{"formula": "monoclinic InAl5P6 (indium aluminum phosphide)", "sg": "Cm", "xc": "HSE06@PBE", "theoretical smallest direct gap [eV]": 2.315}
{"formula": "orthorhombic LaSn2 intermetallic", "sg": "Cmmm", "xc": "MACE-MPA-0 (machine-learned potential)", "V/N [Å3/atom]": 29}
{"formula": "rhombohedral Mg3Zn2O5 (magnesium zinc oxide)", "sg": "R-3m", "case": "at p = 2 GPa", "xc": "DFT (LDA)", "reciprocal of the direction-averaged inverse hole effective mass [mₑ]": 1.159}
{"formula": "monoclinic Cd2Mn3O8 (cadmium manganese oxide)", "sg": "C2/m", "case": "(010)-plane biaxial strain: -3%", "experimental value": "unstrained Cd2Mn3O8 (C2/m): volume = 11.22 Å³/atom (diffraction)", "xc": "PET-OMat-S (machine-learned potential)", "V/N [Å3/atom]": 11}
{"formula": "orthorhombic In2B3As5", "sg": "Imm2", "xc": "PBE+D3", "electronic DOS in a window of about ±0.2 eV centered on the Fermi energy [states/eV per atom]": 0.027}
{"formula": "Ca2MgPdCd", "sg": "Imm2", "xc": "DFT-PBE", "V/N [Å3/atom]": 26}
{"formula": "tetragonal EuNi10P2 (europium nickel phosphide)", "sg": "P4/nmm", "xc": "PBE+U", "V/N [Å3/atom]": 12}
{"formula": "orthorhombic TiTaNbN3 (titanium tantalum niobium nitride)", "sg": "Imm2", "case": "(010)-plane biaxial strain: +2.4%", "xc": "DFT (LDA)", "V/N [Å3/atom]": 10}